First-principles data

GeIn2S4 in C2/m
functional: mTASK
remark: doubtful
harmonic average of the effective mass of holes over crystal directions: 0.441 m_0

B2 baria
functional: revTPSS
harmonic average of the effective mass of holes over crystal directions: 0.863 m_0

Cd2Zn2STe3 in R3m
functional: HSE06
V/N: 29.7 A^3/atom

AgCsS3 in C2/c
functional: HSE06
calculated min. direct gap: 2.750 eV
harmonic average of the effective mass of holes over crystal directions: 3.164 m_0

In3Ga5Sb5As3 in Pmm2
functional: PET-MAD-S 1.6 (machine-learned potential)
E_form: -0.27 eV atom⁻¹

MoGe3S4Se4 in P3m1
functional: rev-vdW-DF2
E_form: -0.28 eV atom⁻¹

CrAgLiO4 in I-4
functional: PBEsol
ρ: 3.832 g/cc
mean NN distance: 1.784 Å
a-axis lattice constant: 4.966 Å
length of lattice vector c: 8.111 Å
⟨d⟩ from the Cr site to its 4 NNs: 1.658 Å

SnPb2SrTe3S in Pm, -1% uniaxial strain along [100]
functional: PBEsol
V/N: 32.0 A^3/atom

C2N4O4Te3 in C2/c, +3% uniaxial strain along [100], other dimensions held
functional: HSE06+D3
calculated min. direct gap: 1.347 eV

beta-tungstia in Pbcn, at 4 GPa
functional: HSE06
a-axis lattice constant: 7.291 Å
lattice parameter b: 7.620 Å
length of lattice vector c: 7.402 Å
ρ: 7.489 g/cc
mean NN distance: 1.774 Å
shortest bond length from O to its first coordination sphere: 1.749 Å
measured: WO3 (orthorhombic, Pbcn) at ambient pressure: density 7160 kg/m³, or 7.16 g/cm³ (298 K)

Zn3GeO4 in P1
functional: SevenNet-0 (machine-learned potential)
E_form: -1.26 eV atom⁻¹

TlAuI4 in C2/m
functional: r²SCAN
energy at which optical absorption first reaches 10 per micrometre: 1.300 eV
power reflection coefficient at 589 nm: 20.84 %
real refractive index (589 nm): 1.942
k (589 nm): 1.075
real refractive index (193 nm): 1.601
k (193 nm): 1.470

Mg3NbIr4 in Cmmm
functional: PBEsol+DMFT
largest persistent d-electron local moment in the paramagnet: 0.000 μ_B
maximum equal-time d-shell moment: 1.671 μ_B
quasiparticle mass enhancement: 1.013

Ga2ZnGeO6 in P4/mmm
functional: r²SCAN
ρ: 5.797 g/cc
mean NN distance: 1.967 Å
a-axis lattice constant: 3.675 Å
length of lattice vector c: 7.919 Å
⟨d⟩ from the Ga site to its 12 NNs: 2.690 Å

BiNiNO in P4/nmm, at 12 GPa
functional: r2SCAN-L
power reflection coefficient at 589 nm: 33.68 %
real refractive index (589 nm): 3.231
k (589 nm): 1.259
real refractive index (193 nm): 1.923
k (193 nm): 2.179

Sr3TiPbO7 in I4mm
functional: HSE06
electron effective mass m*: 0.47 m_0

ordered W0.5Mo0.5S0.5Se1.5 in Pm
functional: rev-vdW-DF2
harmonic average of the effective mass of holes over crystal directions: 0.928 m_0

NaGaAs in C2/m
functional: PBEsol
V/N: 21.7 A^3/atom

BiAs2PSe2Te4 in Pm
functional: r2SCAN+rVV10
ρ: 6.234 g/cc
mean NN distance: 2.673 Å
a-axis lattice constant: 7.176 Å
lattice parameter b: 4.004 Å
length of lattice vector c: 19.79 Å
lattice parameter β (conventional cell): 97.47 degrees

CsScTe2 in P63/mmc
functional: PBEsol
V/N: 34.5 A^3/atom

MoMg3N4 in C2/m
functional: HSE06
a-axis lattice constant: 9.126 Å
lattice parameter b: 7.102 Å
length of lattice vector c: 5.999 Å
ρ: 3.842 g/cc
mean NN distance: 1.938 Å
lattice parameter β (conventional cell): 90.65 degrees

HfIr5Al4 in P4/mmm, +2.25% uniaxial strain along [001]
functional: WC
N(E) within ~0.2 eV of EF: 0.222 states/eV per atom

silicon(IV) oxide in P6222
functional: GW (G0W0 from HSE06)
calculated min. direct gap: 9.461 eV
measured: SiO2 (P42/mnm): optical gap 8.75 eV (single crystal, 290 K, optical absorption threshold)

ordered VTa0.5Nb0.5O4 in Pnc2, at 12 GPa
functional: PBEsol
V/N: 10.1 A^3/atom

C11H8BrN3O in P-1, at 1 GPa
functional: rev-vdW-DF2
remark: doubtful
harmonic average of the effective mass of holes over crystal directions: 2.289 m_0

chromium dinitride in P-6m2
functional: PBEsol
electron effective mass m*: 1.17 m_0

AlGaCdSe2TeS in P1
functional: PBEsol
E_form: -0.62 eV atom⁻¹

Ag2CaSiS4 in Pmn21
functional: r²SCAN
V/N: 23.1 A^3/atom

fcc neptunium dihydride, +2.4% biaxial strain in the (001) plane
functional: PBEsol
remark: not the ground state
N(E) within ~0.2 eV of EF: 1.516 states/eV per atom
mean magnitude of the group velocity on the Fermi surface: 1.328 10⁵ m/s
spin polarization P close to the Fermi level: 75.60 %
maximum site-projected spin moment: 2.925 μ_B
strain energy per atom: 1.780 meV per atom
mean in-plane stress σ∥ (positive = tensile): 1.030 GPa

CI2Se4 in Pna21, at 4 GPa
functional: HSE06+D3
V/N: 25.2 A^3/atom

strontium dioxide in Pnma
functional: HSE06+BSE
binding energy of the lowest zero-momentum exciton: 2.576 eV

MgLi2PbS4 in I-42m
functional: HSE06
E_form: -0.99 eV atom⁻¹